Simulation summary

| crystal | space group | system | theory | remark | magnetic moment per atom [Bohr magnetons per atom] | expt. |
|---|---|---|---|---|---|---|
| ScFeGe | P-62m | +0.5% biaxial strain in the (10-10) plane | PBE | doubtful | 0.6 | - |
| Ba2V2AgO6 | I4/mmm | - | r²SCAN | - | 0.0 | - |
| Fe2BiScO6 | R3, no. 146 | FM | LAK | - | 0.7 | - |
| BaSrMgReO6 | F-43m | - | PBE | - | 0.1 | - |
| CrMgO3 | Pm-3m, no. 221 | keeping the MgVO3 lattice | r²SCAN | - | 0.4 | - |
| RuBaO3 | Cmmm, no. 65 | keeping the SrRuO3 lattice | HSEsol | - | 0.4 | unstrained RuBaO3 (3C cubic perovskite, Pm-3m): saturation moment per atom 0.16 μB |
| KNaFeF4 | I4mm | +2% uniaxial strain along [001] | r²SCAN | - | 0.0 | - |
| Mn6Cd2CN | P4/mmm | - | PBE | - | 1.8 | - |